Calculated properties

r2SCAN+rVV10 predicts that SbS2 (space group P-3m1) has a calculated band-gap energy of 0.00 eV. HSE06+D3 predicts that Zn2SiS4 (space group Pnma) has a calculated band-gap energy of 3.84 eV. r2SCAN predicts that Tm2V61C60H3 (space group C2/m) (remark: 4f levels left out) has a calculated band-gap energy of 0.00 eV. r2SCAN predicts that Na2ZnGeTe4 (space group I-4) has a calculated band-gap energy of 1.34 eV. HSE06 gives AsMg6N2Sb (space group Pmma, #51) a calculated band-gap energy of 1.78 eV. r2SCAN+rVV10 predicts that O7Pr2Sc2Sr (space group P21, #4) (remark: 4f levels left out) has a calculated band-gap energy of 4.48 eV. r2SCAN gives Ge2Na2OTi2 (space group I4/mmm, #139) a calculated band-gap energy of 0.00 eV. HSEsol predicts that Cd7GaPTe31Zn24 (space group R3m, #160) has a calculated band-gap energy of 1.89 eV. r2SCAN+rVV10 gives CsGaIn2Te3Th3 (space group C2/m, #12) a calculated band-gap energy of 0.00 eV. HSE06 predicts that NaBrF4 (space group I-4) has a calculated band-gap energy of 5.09 eV. QSGW predicts that Ag2CsCuNa2Sb2 (space group C2/m, #12) has a calculated band-gap energy of 1.40 eV. HSE06 gives Cu3Mn2Rb6S8Se4Ta (space group Fddd, #70) a calculated band-gap energy of 0.80 eV. HSE06 gives GaIn15N16 (space group I-43m, #217) a calculated band-gap energy of 0.60 eV. r2SCAN+rVV10 predicts that BiNaS2 (space group C2/c, #15) has a calculated band-gap energy of 1.50 eV. When BiNaS2 (alloy, Fm-3m) is measured, the band gap is 1.4 eV (nanostructure, optical absorption). HSE06 predicts that EuGe15SiTe31 (space group P1, #1) has a calculated band-gap energy of 0.74 eV. HSE06 gives Ge2Sr (space group P63mc, #186) a calculated band-gap energy of 0.00 eV. HSE06 gives GaLiN4Sr2Zn2 (space group P21, #4) a calculated band-gap energy of 2.07 eV. HSE06 predicts that O7SiTa2 (space group C2/c, #15) has a calculated band-gap energy of 5.18 eV. DD-RSH-CAM with spin-orbit coupling gives C12F23Hg (space group P-1, #2) a calculated band-gap energy of 8.33 eV. r2SCAN predicts that BaGeO3 (space group P21/c) has a calculated band-gap energy of 4.32 eV. r2SCAN+rVV10 predicts that Nb3S4Se (space group P3m1, #156) has a calculated band-gap energy of 0.00 eV. r2SCAN predicts that Bi2Ni (space group P63/mmc, #194) has a calculated band-gap energy of 0.00 eV. HSE06 predicts that N2NaNb (space group C2/c, #15) has a calculated band-gap energy of 2.24 eV. HSE06 predicts that GeScTe3 (space group R-3, #148) has a calculated band-gap energy of 0.98 eV.